Computed values

1. δ-WN (P-6m2): vdW-DF-cx cell volume per atom 10.1 A^3/atom; vs measured: volume 10.23 Å³/atom (diffraction)
2. face-centered cubic palladium, +1% isotropic strain within the (001) plane: DFT-LDA electronic density of states near the Fermi level (within about 0.2 eV) 2.121 states/eV per atom, average band velocity magnitude at E_F 2.975 10⁵ m/s